DFT results

optB88-vdW predicts that a sheet of HfZr3S2Se4Te2 has an IP of 5.31 eV.
PBEsol+D3(BJ) gives neutral O_i in ordered Ga0.75Al0.25N [Pm] (32-atom supercell, elemental reference states) (remark: doubtful: it includes the strain energy of another functional's geometry) a formation energy of 0.95 eV.
PET-OMat-S (machine-learned potential) predicts that MoPt2-type VNi2(001) surface (t_film = 3.8 Å) has an E_surf of 2.63 J/m2.
r²SCAN predicts that neutral Ga_Al in GaAlO3 [Cc] (calculated in a cell of 30 atoms) has an average outward relaxation of the first-neighbor shell around the defect of 0.071 Å and a displacement d_max of the most displaced host atom of 0.170 Å.
PBE gives SnSiO4 [C2221] a formation energy of -2.05 eV per atom.
PBE+D3(BJ) gives an atomically thin sheet of ZnSiCS [R3m] (3L) an average nearest-neighbor distance of 1.954 Å, a thickness d from the bottommost to the topmost atom of 14.99 Å and a mean interlayer spacing ⟨d⟩ of 5.910 Å.
PBE gives K2AuSb [Cmcm] a volume per atom of 35.2 Å³/atom.
r²SCAN+D3(BJ) predicts that a sheet of MoTe2 [P21/m] (1 layer) has a formation energy of -0.19 eV per atom.
PBEsol predicts that an atomically thin sheet of NbWS2Se2 [Pm] (1-layer) has a near-Fermi-level density of states (DOS, window half-width ≈ 0.2 eV) of 0.409 states/eV per atom.
PBE gives the (110) surface of zinc-blende SiGe [F-43m] (9.9 Å film, hydrogen-capped) an E_vac − E_CBM of 3.44 eV.
PBE gives FeB-type HfSi(010) surface (t_film = 5.7 Å) an E_surf of 1.80 J/m2.
HSE06 gives the (100) surface of scrutinyite (PbO2) (t_film = 5.1 Å) an E_vac − E_CBM of 6.83 eV.
BLYP predicts that neutral V_O in K2TaNbO6 [Fm-3m] (30-atom supercell, elemental reference states) (remark: doubtful: it includes the strain energy of another functional's geometry) has a formation energy of 5.77 eV.
MACE-MPA-0 (machine-learned potential) gives TiNbO4 [Imm2] a bulk modulus B0 of 84 GPa.
r²SCAN predicts that neutral V_In in ordered Al0.75In0.25 [I4/mmm] (supercell of 36 atoms, under indium-rich conditions) has a formation energy of 0.24 eV.
mBJ gives ordered Ti0.5Zr0.5O2 [P4/nbm] a computed VBM–CBM gap of 3.86 eV. In experiments on Ti0.5Zr0.5O2 (alloy, Pbcn), the band gap is 3.65 eV (diffuse reflectance at room temperature).
LDA predicts that Cu3Ti-type Cu3Sn(100) surface (t_film = 6.4 Å) has a near-Fermi-level density of states (DOS, window half-width ≈ 0.2 eV) of 0.352 states/eV per atom.
PBEsol predicts that Sb_Te (site 1 of 4) in ordered CdSe0.2Te0.8 [R3m] (8.33% Sb doping) has a cell parameter a of 4.536 Å, a c of 55.54 Å, a mean dopant-site bond length (CN = 4) of 2.741 Å and a ΔV_atom/V_atom of -0.287 %.
LDA predicts that CdZnTeSe [R3m] (remark: doubtful: the cell and its end members may not have kept one structure) has an enthalpy of mixing ΔH_mix from the R3m end members CdZnTe2 and CdZnSe2 of 56.71 meV/atom.
PBEsol predicts that neutral V_C (next to 3 Mo and 1 Si) in WMoSi2C4 [P3m1] (calculated in a cell of 32 atoms) has an average outward relaxation of the first-neighbor shell around the defect of -0.004 Å and a displacement d_max of the most displaced host atom of 0.079 Å.
PBEsol predicts that the (101) surface of Ni2TlS2 [I4/mmm] (7.1 Å film) has an average nearest-neighbor distance of 2.292 Å, a slab thickness between the outermost nuclei of 6.205 Å and a smallest interatomic separation of 2.084 Å.
HSE06@PBE gives P substituting for S in CaS [R-3m] (under +1.2% of biaxial strain in the (111) plane, 1 in 16) a computed largest eigenvalue gap in the neighborhood of the Fermi level of 1.927 eV, a computed gap between the highest occupied and lowest unoccupied levels of 1.076 eV, a total magnetic moment per cell of 1 Bohr magnetons and a highest spin magnetic moment among all atomic sites of 0.243 Bohr magnetons. When undoped CaS (Fm-3m) is measured, the band gap is 4.41 eV.
PBE gives MoVS2Se2 [P3m1] a near-Fermi-level density of states (DOS, window half-width ≈ 0.4 eV) of 0.284 states/eV per atom, a spin polarization near EF of -23.77 % and a highest spin magnetic moment among all atomic sites of 0.766 Bohr magnetons.
r²SCAN predicts that Ru4CoNiAl6 [Cmmm] has a magnetic moment of 0.06 Bohr magnetons per atom.